Simulation summary

## Ba4Sb5Br2 (space group I4/mmm)
DFT (r2SCAN) results
least plasma energy over polarisations: 0.25 eV
share of sunlight that a flat surface absorbs: 43 %
plasmonic quality −ε1/ε2 at 633 nm: 0.70
reflectance at 633 nm: 63 %
transmittance of daylight through a film 10 nm thick: 78 %

## Cs4HgTeF4 (space group P3m1, no. 156)
r²SCAN with spin-orbit coupling results
spin splitting at the valence edge in r2SCAN: 0.000 meV
Rashba coefficient of the valence edge in r2SCAN: 0.01 eV Å
spin splitting at the conduction edge in r2SCAN: 31 meV
Rashba coefficient of the conduction edge in r2SCAN: 1.44 eV Å
share of the conduction edge's spins on one axis in r2SCAN: 50 %

## pyrochlore Lu2Ge2O7 (space group Fd-3m, no. 227)
DFT (r2SCAN) results
calculated least direct gap: 4.46 eV

## SnCl2 (space group P-3m1, no. 164), no spin
r²SCAN+rVV10 results
formation energy: -1.12 eV/atom
experiment: SnCl2 (Pnma): formation enthalpy = -325.1 kJ/mol (298 K, tabulated standard enthalpy of formation)